Simulation summary

When BaSrSn2N4 (I-4) (+1% uniaxial strain along [110], other dimensions held) is calculated with HSE06, the calculated smallest direct gap is 2.209 eV.

When CsNO3 (Pmmn) is calculated with r²SCAN, the volume is 17 Å³ per atom. Experimentally, CsNO3 (P31) has a volume of 18.00 Å³/atom (diffraction).

We ran PBEsol on V6CuAu (Pm-3, no. 200) (remark: doubtful) and found that its density of states within about 0.2 eV of the Fermi level is 1.656 states/eV per atom.

We ran PBEsol on LaMg2Zn2 (I4/mmm, no. 139) (on the lattice of SrMg2Zn2) and found that its resistivity times mean free path, ρλ (along c) is 14.70 10⁻¹⁶ Ω m².

When InGa2Al2As5 (Cm, no. 8) is calculated with r²SCAN (remark: doubtful), the mean electronic relative permittivity is 10.19 and the long-wavelength refractive index (mean over directions) is 3.193.

We ran HSE06 on CsRb2ReO4 (I-4, no. 82) (remark: doubtful) and found that its mean electron mass is 1.21 electron masses.

We ran MS2 on BaCdGa2Al (I-4m2) (remark: doubtful: it includes the strain energy of another functional's geometry) and found that its energy of formation is -0.4 eV per atom.

We ran PBEsol on Ag2CdGeS2Se2 (Fmm2) (on the lattice of Ag2CdSnS2Se2) (remark: without LO-TO splitting) and found that its top optical phonon is 312 cm⁻¹.